DFT results

SCAN run on K3SmGa3B12S12I (P6322) finished: formation energy = -0.93 eV per atom
PET-OMATPES (a learned potential that was trained on r²SCAN), at its own relaxed structure and not DFT's run on half-Heusler TiPtSn finished: formation energy = -0.94 eV per atom
optB88-vdW run on cobalt titanate (CoTiO₃) (R3̄) finished: formation energy = -2.35 eV per atom [observed: formation enthalpy = -1207.5 kJ/mol (trigonal, 298 K)]
DFT (LDA) run on AlB2-type lutetium diboride (P6/mmm) finished: formation energy = -0.77 eV per atom
DFT (r2SCAN) run on niobium pentafluoride (NbF₅) (C2/m) finished: formation energy = -3.34 eV per atom [observed: formation enthalpy = -3.1331 eV/atom (298 K)]
revPBE run on CrBr3 (R-3) (remark: it relaxed far from the starting structure) finished: formation energy = -0.82 eV per atom [observed: formation enthalpy = -432.6 kJ/mol (298.15 K)]
r²SCAN+D3 run on monoclinic neodymium dititanate (P2₁) finished: formation energy = -3.63 eV per atom
HSE06+D3 run on L21 Co₂TiAl finished: formation energy = -0.68 eV per atom [observed: formation enthalpy = -220 kJ/mol, or -0.57 eV/atom (powder, 298 K, high-temperature direct synthesis calorimetry)]
rVV10 run on Cs₂MgSn₃Se₈ (P2₁2₁2₁) finished: formation energy = -0.73 eV per atom
PET-OMat (a learned potential that was trained on PBE), at its own relaxed structure and not DFT's run on Zr₂Ga (I4/mcm) finished: formation energy = -0.46 eV per atom [observed: formation enthalpy = -160.2 kJ/mol (powder, high-temperature direct synthesis calorimetry)]
DFT (r2SCAN) run on inverse spinel magnesium indium sulfide (Imma) finished: formation energy = -1.05 eV per atom
vdW-DF3-opt2 run on β-selenium tetrachloride finished: formation energy = -0.54 eV per atom [observed: formation enthalpy = -183 kJ/mol (298 K)]
vdW-DF2 run on Ca5(PO4)3F (P63/m) finished: formation energy = -3.21 eV per atom [observed: formation enthalpy = -13744 kJ/mol for Ca10(PO4)6F2 (fluorapatite, 298 K, natural)]
PBE+D3 run on CaB₃O₃(OH)₅·4H₂O (P2₁/c) finished: formation energy = -1.60 eV per atom
DFT-PBE run on rock-salt LiBr (Fm-3m) finished: formation energy = -1.54 eV per atom [observed: formation enthalpy = -350.2 kJ/mol, or -1.815 eV/atom (298 K, thermochemical tables)]
r²SCAN+D3 run on beta-beryllium iodide finished: formation energy = -0.64 eV per atom [observed: BeI2 (phase not stated): formation enthalpy = -192.5 kJ/mol (298.15 K)]
DFT (r2SCAN) run on tetragonal bismuth oxyiodide (P4/nmm) finished: formation energy = -1.05 eV per atom
r²SCAN+rVV10 run on spinel cobalt chromite finished: formation energy = -2.17 eV per atom [observed: formation enthalpy = -1430 kJ/mol (298 K, thermochemical tables)]
LAK run on K2S (Fm-3m) finished: formation energy = -1.30 eV per atom [observed: formation enthalpy = -380.6 kJ/mol, or -1.315 eV/atom (powder, 298.15 K, National Bureau of Standards selected value from evaluated thermochemical measurements)]
vdW-DF3-opt2 run on δ-tantalum nitride (Fm3̄m) finished: formation energy = -1.06 eV per atom [observed: TaN (hexagonal): formation enthalpy = -251 kJ/mol (298 K)]
revPBE+D3 run on cotunnite-type SrH2 (Pnma) finished: formation energy = -0.61 eV per atom [observed: formation enthalpy = -177 kJ/mol (α, PbCl2 type, 298 K)]
OFR2 run on A15 Mo₃Ga finished: formation energy = -0.17 eV per atom [observed: formation enthalpy = -66.4 kJ/mol (powder, high-temperature direct synthesis calorimetry)]
r²SCAN+rVV10, corrected for spin-orbit coupling run on CsAg5Te3 (P42/mnm) finished: formation energy = -0.34 eV per atom
revPBE+D3 run on Mg₇Si₄O₁₄(OH)₂ (C2) finished: formation energy = -2.62 eV per atom